Simulation summary

(010)-oriented orthorhombic Fe2Co surface (space group Fmmm, No. 69), 7.9 Å thin film | PET-OMat-S (machine-learned potential) | surface formation energy: 2.39 J/m²
tetragonal lithium aluminate (LiAlO2) (space group P41212, No. 92), (001) facet, 9.4 Å thin film | PBEsol | ionisation energy: 6.34 eV
monoclinic Ga5Al2PAs6 (space group Cm, No. 8) | PBEsol | lattice parameter a: 6.902 Å | b-axis length: 3.984 Å | cell parameter along the c axis: 22.89 Å
trigonal TiTaNbC3 (space group P3m1, No. 156) | PBE | DOS near E_F (about ±0.4 eV): 0.333 states/eV per atom
(110)-oriented zinc blende cadmium selenide surface, 8.6 Å thin film | BLYP+D3(BJ) | surface formation energy: 0.60 J/m²
monoclinic ordered Mg0.2Hg0.2Zn0.6S (space group Cm, No. 8), neutral mercury-on-zinc antisite (site 3 of 3), supercell of 30 atoms | PBEsol | average outward displacement of the defect's nearest neighbors: 0.176 Å | maximum host-atom displacement Δr_max: 0.212 Å
gallium antimonide (GaSb), (110) facet, 8.6 Å thin film | LDA | ionisation energy: 4.70 eV; vs experimental value: ionisation energy = 4.91 eV ((110) face)
trigonal Al3PAs2 (space group P3m1, No. 156), substitutional tin impurity at the aluminum site (next to 3 As and 1 P), doped with 8.33% tin | PBEsol (remark: doubtful) | total magnetization of the cell: 0.164 Bohr magnetons | max. atomic spin moment m_s: 0.017 Bohr magnetons
ordered W0.5Mo0.5, (100)-cut slab, thickness: approx. 8 Å | PBEsol | work function: 4.14 eV
cubic Ca4SiIBr3 (space group P-43m, No. 215) | LDA | crystallographic density D_x: 2.918 g/cm^3 | avg. NN distance r_NN: 2.908 Å | lattice parameter a: 6.810 Å | mean Br–neighbor distance (4 nearest neighbors): 2.993 Å | mean I–neighbor distance (4 nearest neighbors): 3.073 Å
trigonal ordered Sn0.25Ge0.75 (space group P3m1, No. 156), neutral germanium vacancy (site 5 of 6), supercell of 32 atoms | PBE | average outward displacement of the defect's nearest neighbors: -0.136 Å | maximum host-atom displacement Δr_max: 0.756 Å
tetragonal ZrCuSi2 (space group P4/nmm, No. 129), substitutional indium impurity at the silicon site (4-fold site), on 1 of 16 sublattice sites | SevenNet-0 (machine-learned potential) | energy of substitution: 1.30 eV